Calculated properties

crystal, symmetry, system, theory, remark, result, lab value
In₂GaBP₄, "Cm, #8", under 4 GPa pressure, SevenNet-l3i5 (machine-learned potential), -, volume 19.6 Å³ per atom, -
In₂YSc₃N₆, "C2/m, #12", -, LDA, -, density 6.221 g/cm³; mean distance to the nearest neighbour 2.246 Å; lattice constant a 10.26 Å; lattice constant b 4.585 Å; lattice constant c 6.459 Å; β of the conventional cell 109.2 °, -
PtBe₁₂, "I4/mmm, #139", -, PBEsol, -, volume 8.3 Å³ per atom, -
Al₁₀MnKO₁₇, "R3m, #160", -, PBE+U, -, lattice constant a 5.685 Å; lattice constant c 34.78 Å, -
Lu₄PN₃, "Pm-3m, #221", -, PET-MAD-S 1.6 (machine-learned potential), -, shear modulus (Hill average) 127.2 GPa; Young's modulus (Hill average) 293.2 GPa; elastic constant C11 333.0 GPa; elastic constant C12 44.67 GPa; elastic constant C44 117.0 GPa; Poisson's ratio (Hill average) 0.153, -
InScN₂, "C2/m, #12", +1.5% biaxial strain parallel to (001), r²SCAN, -, "energy relative to the unstrained cell 5.151 meV/atom; mean in-plane stress, positive in tension 4.755 GPa", -
cubic InN, -, -4.5% biaxial strain parallel to (001), PBE, -, "energy relative to the unstrained cell 30.16 meV/atom; mean in-plane stress, positive in tension -6.938 GPa", -
LiAsF₆, "R-3, #148", at the lattice parameters of LiPF₆, r²SCAN, -, electron effective mass 1.19 electron masses, -
Nb₂ZrHfO₈, "C222, #21", -, PBEsol, doubtful, density of states within about 0.4 eV of the Fermi level 0.504 states/eV per atom, -
NiTi₂Si₆, "I4/mmm, #139", -, LAK, -, density of states within about 0.2 eV of the Fermi level 0.398 states/eV per atom, -
Si₂TeO₃, "C2, #5", -, MACE-MPA-0 (machine-learned potential), -, bulk modulus 33 GPa, -
As2S3, -, sheet, PBEsol+D3, -, theoretical band gap 1.94 eV, -
IrTiO₃, "R3c, #161", -, LDA, -, formation energy -2.02 eV per atom, -
NbTiSr₂O₆, "P4/mmm, #123", at the lattice parameters of Sr₂ZrNbO₆, r²SCAN, -, density of states within about 0.2 eV of the Fermi level 0.237 states/eV per atom, -
InSc₇N₈, "R-3m, #166", +2.25% [0001]/[1-100] shear strain, PBE, -, energy relative to the unstrained cell 2.268 meV/atom; shear stress 2.757 GPa, -
GeSi₉, "Cm, #8", -, PET-OMat-S (machine-learned potential), -, bulk modulus 84 GPa, -
Pd₂Pt₂GeSi, "Cm, #8", -, LDA, -, density of states within about 0.4 eV of the Fermi level 0.324 states/eV per atom, -
CuCo, "P3m1, #156", -, AM05, -, density of states within about 0.2 eV of the Fermi level 0.834 states/eV per atom; spin polarisation near the Fermi level -58.91 %; largest spin moment on one atom 1.648 μB, -
SrCaTi2O6, Cmcm, -, PBE, -, formation energy -3.15 eV per atom, -
corundum-type In₂O₃, -, -, LDA, -, formation energy -1.91 eV per atom, "formation enthalpy = -925.92 kJ/mol (α, 298 K)"
ZrGeSi₄N₈, "Pm, #6", uniaxial strain ε = +1% along [001], PBE, -, theoretical smallest direct gap 2.564 eV, -
cubic Heusler GaMn₃, -, at the lattice parameters of Ru₃Ga, vdW-DF-C09, -, density of states within about 0.2 eV of the Fermi level 1.195 states/eV per atom; mean Fermi velocity 1.492 10⁵ m/s; spin polarisation near the Fermi level 60.14 %; largest spin moment on one atom 2.665 μB, "unstrained GaMn3 (I4/mmm): ordered moment = 3 μB (powder, for Mn, neutron diffraction)"
Sc6GaAlC2, P4/mmm, -, PET-OMat-S (machine-learned potential), -, formation energy -0.65 eV per atom, -
AlCo, "R-3m, #166", without spin polarization, PBE, -, density of states within about 0.4 eV of the Fermi level 1.084 states/eV per atom; energy relative to the ferromagnetic start 19.39 meV per Co atom, -
ZnMn, "Pm-3m, #221", -, MACE-MPA-0 (machine-learned potential), -, volume 13.7 Å³ per atom, volume = 14.47 Å³/atom (diffraction)
P₅Br₂, "R-3m, #166", -, SCAN, -, density of states within about 0.2 eV of the Fermi level 0.377 states/eV per atom, -
GaCuO₂, "Cmc2₁, #36", under 2.5 GPa pressure, PBEsol, -, longest distance from O to its first shell of neighbours 2.078 Å; change in volume -1.851 %, -
Ga₃InP₄, "Cm, #8", -, PBEsol, -, transverse speed of sound in a polycrystal 3.219 km/s; elastic Debye temperature 383.8 K, -
CoCuSi2, Pmn21, -1.5% biaxial strain in the (100) plane, PBE, doubtful, "mean in-plane stress, positive in tension -2.103 GPa", -
Ti₂MnCdO₆, "Pmc2₁, #26", -, PBE+U, -, formation energy -2.77 eV per atom, -
CPb₃, "P-4m2, #115", +1% biaxial strain parallel to (001), PBEsol, -, volume 27.2 Å³ per atom, -
Pd₂BaSb₂, "P4/mmm, #123", -2% biaxial strain parallel to (001), PBEsol, -, strain normal to the (001) plane 2.184 %, -